DFT results

Compound	Symmetry	Case	Theory	Result	experiment
Ca2Sn3O8	C2/m	-	DFT-HSE06	largest eigenvalue of the κl tensor at 300 K (HSE06 + BTE) 12.60 W/m·K	-
SiSeS	#14	temperature: 300	HSE06+D3	largest eigenvalue of the κl tensor at 300 K (HSE06 + BTE) 6.30 W/m·K; average lattice thermal conductivity without isotope scattering at 300 K from the Boltzmann transport equation using HSE06 3.60 W/m·K; fractional four-phonon scattering rate Γ4/Γ_tot of heat-carrying phonons at 300 K from the HSE06 Boltzmann transport equation (BTE) 13.0 %; phonon mean-free-path at a normalised accumulated thermal conductivity of 0.5 at 300 K (Peierls–Boltzmann equation, HSE06) 22.1 nm; HSE06 lattice thermal conductivity in the a direction at 300 K from the phonon BTE 1.43 W/m·K; κ_lat along the b axis at 300 K from the phonon Boltzmann equation in HSE06 3.17 W/m·K	-
baddeleyite-type NbON	P21/c	temperature: 300	DFT-HSE06	largest eigenvalue of the κl tensor at 300 K (HSE06 + BTE) 21.22 W/m·K; average lattice thermal conductivity without isotope scattering at 300 K from the Boltzmann transport equation using HSE06 20.58 W/m·K; fractional four-phonon scattering rate Γ4/Γ_tot of heat-carrying phonons at 300 K from the HSE06 Boltzmann transport equation (BTE) 2.4 %; phonon mean-free-path at a normalised accumulated thermal conductivity of 0.5 at 300 K (Peierls–Boltzmann equation, HSE06) 53.3 nm; HSE06 lattice thermal conductivity in the a direction at 300 K from the phonon BTE 20.08 W/m·K; κ_lat along the b axis at 300 K from the phonon Boltzmann equation in HSE06 21.22 W/m·K	-
CdCu₂SiTeSe₃	#8	-	DFT-HSE06	largest eigenvalue of the κl tensor at 300 K (HSE06 + BTE) 3.23 W/m·K	-
AlCd₂AgS₄	#121	-	DFT-HSE06	largest eigenvalue of the κl tensor at 300 K (HSE06 + BTE) 2.95 W/m·K; increase in lattice thermal conductivity on isotopic purification at 300 K (HSE06) 0.5 %	-
Sc₂GeTe₄	#12	temperature: 300	DFT-HSE06	largest eigenvalue of the κl tensor at 300 K (HSE06 + BTE) 1.45 W/m·K; average lattice thermal conductivity without isotope scattering at 300 K from the Boltzmann transport equation using HSE06 1.08 W/m·K; fractional four-phonon scattering rate Γ4/Γ_tot of heat-carrying phonons at 300 K from the HSE06 Boltzmann transport equation (BTE) 17.7 %; phonon mean-free-path at a normalised accumulated thermal conductivity of 0.5 at 300 K (Peierls–Boltzmann equation, HSE06) 11.6 nm; HSE06 lattice thermal conductivity in the a direction at 300 K from the phonon BTE 0.77 W/m·K; κ_lat along the b axis at 300 K from the phonon Boltzmann equation in HSE06 1.45 W/m·K	-
Y2MgTe4	Fd-3m	temperature: 300	DFT-HSE06	largest eigenvalue of the κl tensor at 300 K (HSE06 + BTE) 3.47 W/m·K; average lattice thermal conductivity without isotope scattering at 300 K from the Boltzmann transport equation using HSE06 3.51 W/m·K; fractional four-phonon scattering rate Γ4/Γ_tot of heat-carrying phonons at 300 K from the HSE06 Boltzmann transport equation (BTE) 13.1 %; phonon mean-free-path at a normalised accumulated thermal conductivity of 0.5 at 300 K (Peierls–Boltzmann equation, HSE06) 90.4 nm; HSE06 lattice thermal conductivity in the a direction at 300 K from the phonon BTE 3.47 W/m·K; κ_lat along the b axis at 300 K from the phonon Boltzmann equation in HSE06 3.47 W/m·K	-
Mg(OH)F	Pnma	-	DFT-HSE06	largest eigenvalue of the κl tensor at 300 K (HSE06 + BTE) 12.90 W/m·K	-
Sr3Ga3N5	P-1	-	DFT-HSE06	largest eigenvalue of the κl tensor at 300 K (HSE06 + BTE) 4.22 W/m·K	-
double perovskite TaScSr₂O₆	#14	-	DFT-HSE06	largest eigenvalue of the κl tensor at 300 K (HSE06 + BTE) 3.60 W/m·K	-
monticellite (CaMgSiO4)	Pnma	temperature: 300	DFT-HSE06	largest eigenvalue of the κl tensor at 300 K (HSE06 + BTE) 6.72 W/m·K; average lattice thermal conductivity without isotope scattering at 300 K from the Boltzmann transport equation using HSE06 6.05 W/m·K; fractional four-phonon scattering rate Γ4/Γ_tot of heat-carrying phonons at 300 K from the HSE06 Boltzmann transport equation (BTE) 6.2 %; phonon mean-free-path at a normalised accumulated thermal conductivity of 0.5 at 300 K (Peierls–Boltzmann equation, HSE06) 22.6 nm; HSE06 lattice thermal conductivity in the a direction at 300 K from the phonon BTE 4.43 W/m·K; κ_lat along the b axis at 300 K from the phonon Boltzmann equation in HSE06 6.72 W/m·K	thermal conductivity = 3.31 W/(m K) (polycrystal, 98.3% dense, 308 K, steady state on a machined disk)
CdLi₂GeTe₄	#121	-	DFT-HSE06	largest eigenvalue of the κl tensor at 300 K (HSE06 + BTE) 4.32 W/m·K; increase in lattice thermal conductivity on isotopic purification at 300 K (HSE06) 2.34 %	-